Formula & Space group & Case & Theory & Remark & Result & lab value \\
\hline
NiZrSi₄ & R3̄m, No. 166 & - & GGA-PBEsol & - & near-Fermi-level density of states (DOS, window half-width ≈ 0.2 eV) 0.273 states/eV per atom & - \\
SnIn₂Ag₄Sb & Pmm2, No. 25 & at 6 GPa & DFT-LDA & - & near-Fermi-level density of states (DOS, window half-width ≈ 0.2 eV) 0.380 states/eV per atom & - \\
VSiC₂ & P3m1, No. 156 & - & PET-OMAD-S (machine-learned potential) & - & V/N 10.8 Å^3/atom & - \\
GeHf₅N₈ & I4̄, No. 82 & - & r²SCAN & - & V/N 13.1 Å^3/atom & - \\
HgMg₃F₈ & C2/m, No. 12 & - & WC & - & V/N 12.4 Å^3/atom & - \\
PbGe₇ & P3m1, No. 156 & - & SevenNet-0 (machine-learned potential) & without LO-TO splitting & top zone-centre optical mode 207 1/cm & - \\
AlInTi₄N₂ & P6̄m2, No. 187 & +2.4% biaxial strain in the (11-20) plane & DFT-LDA & - & near-Fermi-level density of states (DOS, window half-width ≈ 0.2 eV) 0.504 states/eV per atom & - \\
cubic RbPbBr3 & Pm-3m & - & DFT-LDA & - & calculated direct band gap 1.342 eV & - \\
Ga₃InAl₂As₆ & P31m, No. 157 & +1.6% biaxial strain in the (0001) plane, other dimensions held & GGA-PBEsol & without LO-TO splitting & top zone-centre optical mode 344 1/cm & - \\
Hf₂SSe₃ & Cm, No. 8 & - & GGA-PBE & - & directional harmonic mean hole mass ⟨1/mh*⟩⁻¹ 0.269 m_e & - \\
NbO₂ & C2/m, No. 12 & +2.4% biaxial strain in the (100) plane & r²SCAN & - & V/N 13.8 Å^3/atom & unstrained NbO2 (I41/a): volume 11.59 Å³/atom (diffraction) \\
Ni2Y & Fd-3m & - & r²SCAN & - & Poisson's ratio from the Hill-averaged bulk and shear moduli 0.329; polycrystalline P-wave velocity 5.056 km s⁻¹; aggregate shear-wave velocity VS 2.550 km s⁻¹; θD from elastic constants 344.6 K & Ni2Y (F-43m): Debye temperature 295 K (polycrystal, calorimetric, Cp/T against T² below 4 K) \\
Te3MoO12 & P4/m & - & GGA-PBE & doubtful & electron band mass 0.66 m_e & - \\
zinc-blende SiC & - & -1.2% uniaxial strain along [001] & GFN1-xTB (tight binding) & - & directional harmonic mean hole mass ⟨1/mh*⟩⁻¹ 0.889 m_e; strain energy 1.237 meV/atom; uniaxial stress (tension positive) -2.910 GPa & unstrained SiC (3C, F-43m): hole mass 0.45 m_e \\
MgSiAs₂ & R3̄m, No. 166 & - & PBE+D3(BJ) & doubtful: it includes the strain energy of another functional's geometry & formation enthalpy -0.15 eV atom⁻¹ & - \\
GeSiN2O & Cc & - & MACE-MPA-0 (machine-learned potential) & - & V/N 13.2 Å^3/atom & - \\
InLiS₂ & P3m1, No. 156 & - & GGA-PBEsol & - & crystallographic density Dx 3.431 g/cc; avg. NN distance rNN 2.400 Å; a 3.981 Å; c lattice constant 6.555 Å; ⟨dNN⟩ (In site, 4-fold coordination) 2.499 Å & InLiS2 (Pna21): density 3.44 g/cm³ (single crystal, annealed, rose-coloured) \\
stannite CdCu₂GeSe₄ & I4̄2m, No. 121 & -3.6% biaxial strain in the (001) plane, other dimensions held & GGA-PBEsol & - & strain energy 30.07 meV/atom & - \\
Ta₃CN₂ & Amm2, No. 38 & +1.6% uniaxial strain along [100] & PET-OMat-S (machine-learned potential) & - & strain energy 5.254 meV/atom; uniaxial stress (tension positive) 8.827 GPa & - \\
HgBa2CuO4 & P4/mmm & +1.5% biaxial strain in the (001) plane & MACE-MPA-0 (machine-learned potential) & - & lowest zone-centre optic mode frequency (negative when imaginary) 37.58 1/cm & - \\
hcp Ir & P63/mmc & - & GGA-PBEsol & - & bulk modulus B0 388 GPa & Ir (cubic, Fm-3m): bulk modulus 370.37 GPa (298 K) \\
GaScN₂ & P3m1, No. 156 & +1.5% biaxial strain in the (11-20) plane & GGA-PBEsol & - & strain along the (112̄0) plane normal -1.279 % & - \\
AlGaSc₂O₆ & P6̄m2, No. 187 & -3% biaxial strain in the (0001) plane, other dimensions held & SevenNet-l3i5 (machine-learned potential) & - & strain energy 29.28 meV/atom; average in-plane stress (tensile positive) -15.46 GPa & - \\
Al₂ScYO₆ & Imm2, No. 44 & - & GGA-PBEsol & - & V/N 9.8 Å^3/atom & - \\
W₂ZnMgO₈ & P2, No. 3 & - & PET-OMAD-S (machine-learned potential) & - & G_Hill 56.82 GPa; VRH-averaged elastic modulus E 151.0 GPa; Poisson's ratio from the Hill-averaged bulk and shear moduli 0.329; polycrystalline P-wave velocity 5.486 km s⁻¹; aggregate shear-wave velocity VS 2.772 km s⁻¹; θD from elastic constants 416.6 K & - \\
ReTi₃S₈ & P6̄m2, No. 187 & at 0.5 GPa & PBE+D3(BJ) & - & largest local spin magnetic moment μ_spin 0.231 μB & - \\
PbMgSSe & R3m, No. 160 & - & r²SCAN & - & calculated direct band gap 1.624 eV & - \\
Ge3Sn & P-4m2 & +2.4% uniaxial strain along [110], other dimensions held & GFN1-xTB (tight binding) & - & strain energy 4.580 meV/atom; uniaxial stress (tension positive) 2.296 GPa & - \\
MoW₃S₈ & Imm2, No. 44 & +1.5% biaxial strain in the (010) plane & PBE+D3(BJ) & doubtful & electron band mass 0.57 m_e & - \\
Ti₂SrCaO₆ & Fm3̄m, No. 225 & - & MACE-MPA-0 (machine-learned potential) & - & V/N 12.0 Å^3/atom & - \\
LiCdPO4 & I-4 & -1.6% biaxial strain in the (110) plane & HSE06@PBE & - & calculated direct band gap 5.468 eV & - \\
Na3NbS4 & P-43m & - & SevenNet-l3i5 (machine-learned potential) & - & lowest zone-centre optic mode frequency (negative when imaginary) 42.23 1/cm & - \\